Simulation summary

trigonal ScAlN2 [P3m1], +2.4% biaxial strain in the (0001) plane by HSE06 -> calculated E_gap 4.0 eV
rhombohedral zinc silicon nitride [R-3m], +1.6% biaxial strain in the (0001) plane by HSE06@PBE -> calculated E_gap 3.4 eV
Mg2Si [Fm-3m], -2.25% uniaxial strain along [110] by r2SCAN -> calculated E_gap 0.3 eV [expt.: unstrained Mg2Si (antifluorite, Fm-3m): band gap 0.77 eV (0 K, indirect)]
tetragonal lithium calcium germanate [I-42m] by PBE -> calculated E_gap 4.0 eV
trigonal ZrGeC2 [P3m1], on the lattice of ZrSiC2 by HSE06 -> calculated E_gap 1.9 eV
rhombohedral AlBNAs [R3m] by PBEsol -> calculated E_gap 0.2 eV
trigonal SrGaSiH [P3m1], +2% biaxial strain in the (0001) plane by r2SCAN+D3(BJ) -> calculated E_gap 0.6 eV
zinc-blende GaAs [F-43m], +1.2% uniaxial strain along [110] by HSE06@PBE -> calculated E_gap 1.0 eV [expt.: unstrained GaAs (zincblende, F-43m): band gap 1.42 eV (300 K, spectroscopic ellipsometry)]
dolomite-type SrB2SnO6 by PBE -> calculated E_gap 3.9 eV
cubic boron nitride, +1% biaxial strain in the (111) plane, other dimensions held by GW (G0W0 from PBE) -> calculated E_gap 6.0 eV [expt.: unstrained BN (cubic, F-43m): band gap 6.5 eV]
tetragonal Al2AsSb [P-4m2] by PBE -> calculated E_gap 0.8 eV
cubic zinc telluride [F-43m], at 3 GPa by GW (G0W0 from PBE) -> calculated E_gap 2.6 eV [expt.: ZnTe (F-43m) at ambient pressure: band gap 2.2 eV (approximate)]
antifluorite sodium selenide [Fm-3m] by GW (G0W0 from PBEsol) -> calculated E_gap 3.6 eV
monoclinic magnesium antimonide [C2/m] by HSE06@PBE -> calculated E_gap 0.5 eV [expt.: Mg3Sb2 (hexagonal, P-3m1): band gap 0.82 eV]
tetragonal BaCu2S2 [I4/mmm] by HSEsol -> calculated E_gap 1.3 eV [expt.: BaCu2S2 (α, Pnma): band gap 2.3 eV]
rock salt strontium sulphide [Fm-3m], at 6 GPa by GW (G0W0 from LDA) -> calculated E_gap 3.8 eV [expt.: SrS (Fm-3m) at ambient pressure: band gap 4.1 eV (298 K)]
cubic RbKTe [F-43m] by HSE06@PBE -> calculated E_gap 2.8 eV
BeTe [F-43m], at 1.5 GPa by PBEsol -> calculated E_gap 1.8 eV [expt.: BeTe (zincblende, F-43m) at ambient pressure: band gap 2.7 eV]
L12 AuCu3 by revPBE -> calculated E_gap 0.0 eV [expt.: band gap 0 eV (a metal, no gap)]
tetragonal B2AsSb [P-4m2], +1% biaxial strain in the (100) plane by HSE06@PBE -> calculated E_gap 1.3 eV
hexagonal Ir3Rh [P-6m2] by LDA -> calculated E_gap 0.0 eV
γ-CuBr [F-43m] by GW (G0W0 from PBE) -> calculated E_gap 1.3 eV [expt.: band gap 3.0 eV (zincblende, direct, approximate)]
CsCl-type CoGa by PBE -> calculated E_gap 0.0 eV
rhombohedral calcium cyanamide [R-3m] by PBE0@PBE -> calculated E_gap 5.6 eV